First-principles data

TaWSe4 (space group P-6m2), +1% uniaxial strain along [11-20]
functional: PBE+D3(BJ)
density of states within about 0.2 eV of the Fermi energy: 0.431 states/eV per atom
ΔE vs. the undeformed cell: 0.948 meV atom⁻¹
uniaxial normal stress (compression negative): 1.577 GPa

trigonal ordered Ge0.5SiSn0.5C (space group No. 156), +1.6% uniaxial strain along [11-20], other dimensions held
functional: r2SCAN
theoretical band-gap energy: 0.0 eV

monoclinic ZnNiF5 (space group No. 14)
functional: PBE+U
atomic volume: 12 Å³ per atom

monoclinic Ca4GeN4 (space group No. 14)
functional: r2SCAN+D3(BJ)-ATM
harmonic average of the effective mass of holes over crystal directions: 1.218 mₑ

monoclinic TiTaNi2Si4 (space group No. 10)
functional: PET-OMat-S (machine-learned potential)
atomic volume: 14 Å³ per atom

trigonal ordered Ga0.5Al0.5N (space group No. 156), -1.5% biaxial strain in the (0001) plane
functional: PBE
theoretical band-gap energy: 2.8 eV

orthorhombic ordered Mg0.5Zn0.5Br2 (space group No. 65)
functional: LDA
atomic volume: 24 Å³ per atom

CsCl-type KI, +1.6% biaxial strain in the (110) plane
functional: PET-OMAD-S+D3(BJ) (machine-learned potential)
atomic volume: 35 Å³ per atom
experiment: unstrained KI (Fm-3m): volume 44.09 Å³/atom (diffraction)

Ge4C (space group Imma), on the lattice of Si4C
functional: PBEsol
average nearest-neighbor distance: 2.175 Å
mean distance between the Ge site and its first-shell neighbors: 2.262 Å

orthorhombic ordered AgIn0.5Ga0.5Te2 (space group No. 42), +3.6% uniaxial strain along [010]
functional: r2SCAN+D4
atomic volume: 32 Å³ per atom

tetragonal V4CoP (space group No. 124)
functional: PBE
lattice constant a: 5.687 Å
lattice parameter c: 4.712 Å

tetragonal Th2Ag (space group No. 140)
functional: LDA
density of states within about 0.2 eV of the Fermi energy: 1.319 states/eV per atom